DFT results

We ran rev-vdW-DF2 on TaNbN (space group P4/nmm) and found that its bulk modulus is 263 GPa. When Cl6LaRb3 (space group R-3, rhombohedral) is calculated with HISS, the calculated band gap is 7.2 eV. We ran PBEsol on Hg2SeTe2Zn (space group Cm, monoclinic) (remark: without LO-TO splitting) and found that its highest zone-center phonon frequency is 207 cm-1. We ran PBEsol on CdMg3S3Se (space group R3m, rhombohedral) and found that its formation energy is -1.2 eV/atom. We ran PET-OMat-S (machine-learned potential) on α-Ti (space group P63/mmc, hexagonal) (+1.5% shear strain between [11-20] and [1-100]) (remark: without LO-TO splitting) and found that its highest zone-center phonon frequency is 217 cm-1. We ran r²SCAN+rVV10 on GaMnO8P2 (space group C2, monoclinic) (on the lattice of AlGaP2O8) and found that its net magnetic moment is 0.3 μB/atom. We ran WC on CHfV2 (space group Cmmm, orthorhombic) (on the lattice of HfTi2C) and found that its net magnetic moment is 0.0 μB/atom. We ran PBEsol on Y2SiAlC (space group P4/mmm) (remark: without LO-TO splitting) and found that its highest zone-center phonon frequency is 808 cm-1. We ran PET-MAD-S 1.6 (machine-learned potential) on HfCu3Se3S (space group R3m) and found that its formation energy is -0.7 eV/atom. When BaO6Pb2Zr (space group P4mm, tetragonal) is calculated with HSE06, the calculated band gap is 1.5 eV. When HfTi2GeO8 (space group Cmmm) is calculated with PBEsol, the elastic Debye temperature is 645.1 K. When Ag3NbSe4 (space group P-43m, cubic) is calculated with r2SCAN, the formation energy is -0.5 eV/atom. We ran PET-OMAD-S (machine-learned potential) on Y2PdRh (space group P4/mmm) and found that its lowest optical phonon at the zone centre (negative if imaginary) is 86.77 cm⁻¹. We ran GFN1-xTB (tight binding) on Al3AsP2 (space group P3m1, trigonal) (+1.5% uniaxial strain along [1-100]) and found that its volume is 22 Å³/atom. We ran PBEsol on AlAuI4 (space group I-4, tetragonal) (remark: without LO-TO splitting) and found that its highest zone-center phonon frequency is 322 cm-1. When ClCs3I2 (space group P-3m1, trigonal) is calculated with PBEsol, the lowest optical phonon at the zone centre (negative if imaginary) is 34.03 cm⁻¹, the mean electronic relative permittivity is 2.792, the long-wavelength refractive index (mean over directions) is 1.671 and the birefringence (extraordinary less ordinary index) is 0.001. When Mo2VC (space group P63/mmc) is calculated with PBEsol, the volume is 13 Å³/atom. When HfRe3S6Te2 (space group P3m1, trigonal) is calculated with rVV10, the volume is 21 Å³/atom. As measured, Fe3Ge (P63/mmc) has a volume of 12.21 Å³/atom (diffraction). We ran BEEF-vdW on D03 Fe3Ge and found that its volume is 12 Å³/atom. When BaFeO6Se (space group P312, trigonal) is calculated with PBEsol+U, the net magnetic moment is 0.2 μB/atom. When AlV2 (space group Cmcm, orthorhombic) is calculated with PBEsol, the volume is 14 Å³/atom. When MoN2Ti (space group Amm2, orthorhombic) is calculated with r2SCAN (remark: doubtful), the electron-phonon coupling constant λ is 0.125 and the electrons' mean free path at 300 K is 12.55 nm. When Sc2HfAlC (space group P4/mmm) is calculated with LDA, the density of states within about 0.4 eV of the Fermi level is 0.405 states/eV per atom. When Cr3Si-type PtTi3 (+3% shear strain between [001] and [110]) is calculated with revTPSS, the density of states within about 0.2 eV of the Fermi level is 1.229 states/eV per atom. When CuLa2RuZn4 (space group Amm2, orthorhombic) is calculated with vdW-DF2, the volume is 22 Å³/atom. We ran PBEsol on Al3Mg2Rh (space group R-3m, rhombohedral) and found that its elastic constant C33 is 223.5 GPa, its elastic constant C44 is 69.67 GPa, its Poisson's ratio (Hill average) is 0.234, its longitudinal speed of sound in a polycrystal is 6.854 km/s, its transverse speed of sound in a polycrystal is 4.041 km/s and its elastic Debye temperature is 522.6 K. When TiAg3 (space group P63/mmc) (-1% biaxial strain in the (0001) plane) is calculated with r2SCAN (remark: doubtful), the energy relative to the unstrained cell is 2.487 meV/atom and the mean in-plane stress, positive in tension is -2.297 GPa. We ran r2SCAN on Ag2O8PbSe2 (space group R-3m, rhombohedral) and found that its formation energy is -0.7 eV/atom. We ran LDA on MgSe4SiTl2 (space group I-42m, tetragonal) (-1% biaxial strain in the (001) plane) and found that its volume is 24 Å³/atom. When CdSb2 (space group I4122, tetragonal) is calculated with SG4, the volume is 30 Å³/atom. When BiO6PbPt (space group P312, trigonal) is calculated with SG4 (remark: without LO-TO splitting), the highest zone-center phonon frequency is 555 cm-1. When BiTaTi2 (space group P4/mmm, tetragonal) is calculated with LAK, the calculated band gap is 0.0 eV.